DFT results

[WC] ordered Mg0.5Zn0.5O (space group R-3m, no. 166): calculated largest energy gap near the Fermi level = 2.587 eV, calculated occupied-unoccupied gap = 2.587 eV [lab value: Mg0.5Zn0.5O (alloy): band gap = 4.5 eV (film)]
[HSEsol] Cs4F2ICl (space group P4/m, no. 83), Te on the Cl site (Te_Cl), 1/4 substitution: calculated largest energy gap near the Fermi level = 2.634 eV, calculated occupied-unoccupied gap = 1.452 eV, total magnetization of the cell = 1 μB, largest local spin magnetic moment μ_spin = 0.466 μB
[WC] sodium lanthanum titanate (space group I-42m, no. 121): calculated largest energy gap near the Fermi level = 2.071 eV, calculated occupied-unoccupied gap = 2.071 eV
[PBE0] MgB2TiO6 (space group R-3, no. 148): calculated largest energy gap near the Fermi level = 5.401 eV, calculated occupied-unoccupied gap = 5.401 eV
[DFT-PBE] sulphur (space group P3121, no. 152), at a (0001) biaxial strain of +1.5%: calculated largest energy gap near the Fermi level = 1.988 eV, calculated occupied-unoccupied gap = 1.988 eV [lab value: unstrained S (Fddd): band gap = 2.65 eV (298 K)]
[r2SCAN+D3(BJ)] beryllium dibromide (space group Ibam, no. 72), B on the Be site (B_Be), dopant: B, 25% (remark: doubtful: the cells may differ in a second way, such as a distortion that only some of them made, so their differences needn't come from the stated change): calculated largest energy gap near the Fermi level = 2.309 eV, calculated occupied-unoccupied gap = 1.168 eV
[HSE06@PBE] SnSiO4 (space group P21), neutral Sn-on-Si antisite, 24-atom cell: calculated largest energy gap near the Fermi level = 4.058 eV, calculated occupied-unoccupied gap = 4.058 eV
[HSE06@PBE] α-PbO2-type germanium oxide: calculated largest energy gap near the Fermi level = 3.767 eV, calculated occupied-unoccupied gap = 3.767 eV [lab value: GeO2 (rutile, P42/mnm): band gap = 4.68 eV (10 K, optical absorption)]